{"compound": "Ba1 La2 O5 Zn1", "space_group": "I4/mcm, No. 140", "method": "r²SCAN", "electronic permittivity": 4.46, "lowest optical vibration [cm⁻¹]": 66, "top vibration frequency [cm⁻¹]": 626}
{"compound": "Br2 Rb1", "space_group": "I4/mmm, No. 139", "method": "r²SCAN", "electronic permittivity": 3.79}
{"compound": "Na2 O8 S2", "space_group": "P-1, No. 2", "method": "r²SCAN", "electronic permittivity": 2.32, "lowest optical vibration [cm⁻¹]": 93, "highest vibration at Γ, with the longitudinal shift [cm⁻¹]": 1335, "frequency of Na in step with its own copies [cm⁻¹]": 178}
{"compound": "Li2TlYO4", "space_group": "I-4m2", "method": "r²SCAN", "electronic permittivity": 4.93, "lowest optical vibration [cm⁻¹]": 42, "highest vibration at Γ, with the longitudinal shift [cm⁻¹]": 615, "frequency of Li in step with its own copies [cm⁻¹]": 260}
{"compound": "cubic GaSb", "measured": "electronic permittivity = 14.44", "method": "r²SCAN", "electronic permittivity": 15.17}
{"compound": "O6 Sc1 Sr2 Ta1", "space_group": "P2_1/c, No. 14", "method": "r²SCAN", "electronic permittivity": 4.29, "lowest optical vibration at Γ [cm⁻¹]": 78, "highest vibration at Γ, with the longitudinal shift [cm⁻¹]": 832, "mean frequency of the polar vibrations [cm⁻¹]": 175}
{"compound": "Al1 Br2 Cl1 O6", "space_group": "P1, No. 1", "method": "r²SCAN", "electronic permittivity": 2.77, "lowest optical vibration at Γ [cm⁻¹]": 70, "highest vibration at Γ, with the longitudinal shift [cm⁻¹]": 862}
{"compound": "C2 N2 S2 Sr1", "space_group": "C2/c, No. 15", "method": "r²SCAN", "electronic permittivity": 3.25, "lowest optical vibration at Γ [cm⁻¹]": 71, "highest vibration at Γ, with the longitudinal shift [cm⁻¹]": 2144}
{"compound": "Ag2 C4 Ca1 N4", "space_group": "P2/m, No. 10", "method": "r²SCAN", "electronic permittivity": 3.07, "lowest optical vibration at Γ [cm⁻¹]": 28, "highest vibration at Γ, with the longitudinal shift [cm⁻¹]": 2237}
{"compound": "N3 Pa1 Sn1", "space_group": "R3c, No. 161", "method": "r²SCAN", "electronic permittivity": 9.01, "lowest optical vibration at Γ [cm⁻¹]": 104, "highest vibration at Γ, with the longitudinal shift [cm⁻¹]": 699}
{"compound": "ε-Cd(IO3)2", "method": "r²SCAN", "electronic permittivity": 4.06, "lowest optical vibration at Γ [cm⁻¹]": 34, "highest vibration at Γ, with the longitudinal shift [cm⁻¹]": 814, "mean frequency of the polar vibrations [cm⁻¹]": 91, "ions' part of the static permittivity": 7.3}
{"compound": "C4 O4 Zn1", "space_group": "I-4, No. 82", "method": "r²SCAN", "electronic permittivity": 3.51}
{"compound": "Ag1 Na2 Sb1", "space_group": "Cmcm, No. 63", "method": "r²SCAN", "electronic permittivity": 10.38}
{"compound": "Ba1 Co1 H6 Li1", "space_group": "Cm, No. 8", "method": "r²SCAN", "electronic permittivity": 3.58, "lowest optical vibration at Γ [cm⁻¹]": 146, "highest vibration at Γ, with the longitudinal shift [cm⁻¹]": 1839}
{"compound": "Li1 P1 Si2 Zn1", "space_group": "R3m, No. 160", "method": "r²SCAN", "electronic permittivity": 12.23, "lowest optical vibration at Γ [cm⁻¹]": 103, "highest vibration at Γ, with the longitudinal shift [cm⁻¹]": 548, "polar coupling factor 1/ε∞ − 1/ε0": 0.0142}
{"compound": "As1 Ca1 Li1", "space_group": "Pnma, No. 62", "method": "r²SCAN", "electronic permittivity": 7.88}